DFT results

1. F$_2$O$_6$P$_2$Ti in P$\bar{3}$m1, #164, 2D slab, 3-layer stack: HSE06+D3 electron affinity χ 4.9 eV
2. Ge$_2$S$_9$SeSn$_8$ in P1, #1, neutral missing Sn atom (site 3 of 8), 40-atom cell, chemical potentials of the pure elements: DFT-LDA (remark: doubtful: it includes the strain energy of another functional's geometry) energy of formation 1.3 eV
3. FeCo2Ni in P4mm: PBEsol+SOC density of electronic states g(E) within roughly 0.2 eV on either side of the Fermi level 0.849 states/eV per atom, maximum spin magnetic moment on a single atom 2.477 μB, largest magnitude of the atomic orbital moment μ$_L$ 0.074 μB
4. MgInBi in Pnma, (001) surface, 12.8 Å film: DFT (PBEsol) average nearest-neighbor distance ⟨d$_{NN}$⟩ 3.007 Å, z$_{max}$ − z$_{min}$ of the slab's atomic positions 11.41 Å, shortest interatomic contact 2.861 Å
5. O$_6$ScSr$_2$Ta in C2/m, #12, Re dopant on a Ta site, 1 out of 4: HSE06 hybrid DFT (remark: doubtful: two programs disagree under PBEsol) maximum spin magnetic moment on a single atom 1.075 μB
6. AlCoNiTa in F$\bar{4}$3m, #216: EAM (force field) V/N 14 Å³/atom
7. baddeleyite-type NOTa: HSE06 hybrid DFT computed max. energy gap near E$_F$ 3.163 eV, computed occupied-unoccupied gap 3.163 eV [lab value: band gap 2.4 eV]
8. ZrNi2Sn in Fm-3m: DFT-LDA V/N 15 Å³/atom [lab value: volume 15.38 Å³/atom (diffraction)]
9. Al$_2$PtYZn (100) surface in I4mm, #107, film 10.2 angstroms in thickness: r2SCAN meta-GGA average nearest-neighbor distance ⟨d$_{NN}$⟩ 2.589 Å, z$_{max}$ − z$_{min}$ of the slab's atomic positions 8.421 Å, shortest interatomic contact 2.411 Å
10. O$_4$PdRu, (010) slab, thickness ≈ 10 Å, indexed as {110} in the underlying tetragonal cell, N substituted for the outermost O: r2SCAN meta-GGA density of electronic states g(E) within roughly 0.2 eV on either side of the Fermi level 0.422 states/eV per atom
11. NiAgCu2 in P4/mmm: AM05 density of electronic states g(E) within roughly 0.4 eV on either side of the Fermi level 0.687 states/eV per atom
12. As$_4$BiLa$_5$ (110) surface in I4/mmm, #139, film 12.4 angstroms in thickness: r2SCAN+SOC density of electronic states g(E) within roughly 0.2 eV on either side of the Fermi level 0.059 states/eV per atom
13. Pt$_3$S$_2$Se$_2$Te$_2$ in P3m1, #156, As dopant on a Se site (site 1 of 2), 1 out of 8: optB88-vdW density of electronic states g(E) within roughly 0.4 eV on either side of the Fermi level 0.270 states/eV per atom
14. CaCuO$_2$ in P4/mmm, #123, N dopant on an O site, 1 out of 16: SevenNet-l3i5 (machine-learned potential) substitution energy 4.0 eV
15. Ba$_2$Li$_2$S$_5$Zr in C2/m, #12: r2SCAN+rVV10 formation energy from the elements -2.1 eV/atom
16. Se$_2$SmTl in R$\bar{3}$m, #166: r2SCAN meta-GGA computed electronic band gap 0.0 eV
17. ordered ScSe$_{0.75}$S$_{0.25}$ in Cmmm, #65, neutral missing Se atom (site 2 of 2), 32-atom supercell: r2SCAN meta-GGA density of electronic states g(E) within roughly 0.4 eV on either side of the Fermi level 0.562 states/eV per atom
18. Ni5CuGe2 in Pbam, neutral Cu vacancy, 32-atom cell: r2SCAN meta-GGA density of electronic states g(E) within roughly 0.4 eV on either side of the Fermi level 0.493 states/eV per atom
19. Ta3WCo8 in P3m1: DFT (PBEsol) unit-cell edge length a 4.678 Å, c-axis lattice parameter 7.634 Å
20. Cl$_2$MoO$_2$, H dopant on an O site (site 2 of 2) in a sheet, 1 out of 8: HSE06 hybrid DFT VBM depth below vacuum 7.3 eV
21. Br$_3$CsPb (100) surface in Cmcm, #63, film 4.5 angstroms in thickness: HSE06 hybrid DFT computed electronic band gap 3.8 eV
22. Ge$_4$PbSi$_{10}$Sn in Amm2, #38: mBJ computed electronic band gap 1.0 eV
23. Cd$_2$Mg$_2$S$_3$Se in Cmmm, #65, neutral missing S atom (next to 4 Cd and 2 Mg), 32-atom cell, chemical potentials of the pure elements: r2SCAN+D3(BJ)-ATM energy of formation 3.1 eV
24. ordered CdS$_{0.75}$Se$_{0.25}$ in P$\bar{4}$m2, #115, In dopant on a Cd site (next to 2 S and 2 Se), 1 out of 16: vdW-DF-C09 substitution energy 0.7 eV